Task: estimate the PW91 result for A15 Nb3Si.
Answer: D(E) averaged from about 0.2 eV below to about 0.2 eV above EF 1.263 states/eV per atom

Q: What does HSE06 give for ThCN (C2/m) (+2% biaxial strain in (100), no Poisson relaxation)?
A: The calculated VBM–CBM gap is 2.8 eV.

Q: What does PBE give for Ga2PAs (P3m1) (with the lattice vectors of Al2PAs)?
A: The calculated VBM–CBM gap is 0.7 eV.
In the lab, unstrained Ga2PAs (alloy, F-43m) shows a band gap of 2.0 eV (300 K).

Q: What does LDA give for ScAl3N4 (P-43m) (at 4 GPa)?
A: The atomic volume is 11 Å^3/atom.

Q: What does PBEsol give for Fe3Cu (Cmmm)?
A: The magnetization M is 1.7 μB per atom.

Q: What does PBEsol give for SnHfO4 (P-421m) (under uniaxial strain of +3% in the [110] direction)?
A: The atomic volume is 13 Å^3/atom.

Task: estimate the revPBE result for Hg2ZnS2Se (P3m1) (under uniaxial strain of -3% in the [1-100] direction).
Answer: calculated VBM–CBM gap 0.0 eV

Q: What does PBE give for HgCuAs (P4/nmm) (at 1.5 GPa)?
A: The lattice constant a is 3.909 Å, the lattice constant c is 7.309 Å, the calculated density is 10.08 g cm⁻³, the average nearest-neighbour interatomic distance is 2.496 Å, the shortest bond length from Hg to its first coordination sphere is 2.764 Å and the maximum first-shell bond length around mercury is 2.873 Å.